Simulation summary

At the GGA-PBE level, barium rhodium phosphide (BaRh2P2) in I4/mmm shows a lattice constant a of 3.962 Å, a lattice constant c of 12.74 Å, a density of 6.727 g/cm³ and a mean distance to the nearest neighbour of 2.566 Å. Experimentally, it has a = 3.939, c = 12.576 Å (ThCr2Si2-type tetragonal, ceramic, 300 K, powder XRD).
According to GGA-PBE, a sheet of Ga4SeS5 has a formation energy of -0.5 eV/atom.
According to SevenNet-0 (machine-learned potential), InAsAl2N4 in P-42m (remark: doubtful: the cell is unstable against strain in DFT) has an elastic constant C11 of 226.3 GPa, an elastic constant C12 of 136.1 GPa, an elastic constant C13 of 146.1 GPa, an elastic constant C33 of 244.2 GPa and an elastic constant C44 of -15.91 GPa.
According to HSE, scandium rhenium oxide (Sc2ReO5) in P4/n (cell parameters taken from Y2ReO5) has a calculated band gap of 2.0 eV.
According to GGA-PBEsol, SrMnBi2 intermetallic in I-4m2 (uniaxial ε_[110] = +2.25%, ε⊥ = 0) has a largest spin moment on one atom of 3.745 μB, an energy relative to the unstrained cell of 3.816 meV/atom and a uniaxial stress, positive in tension of 1.990 GPa. Experimentally, unstrained SrMnBi2 (I4/mmm) has an ordered moment of 3.75 μB (single crystal, for Mn, 10 K, single-crystal neutron diffraction).
According to GGA-PBE, Y2ScInN4 in C2/m has a lowest optical phonon at the zone centre (negative if imaginary) of 105.0 cm⁻¹, a mean electronic relative permittivity of 9.413 and a long-wavelength refractive index (mean over directions) of 3.068.
According to r²SCAN, PbCl2 in P42/mnm has a volume of 34 Å³/atom. Measurements on PbCl2 (Pnma) find a volume of 25.91 Å³/atom (diffraction).
According to PET-OMat-S (machine-learned potential), ordered Al0.75Ga0.25N in Pm-3m has a lowest optical phonon at the zone centre (negative if imaginary) of 214.5 cm⁻¹.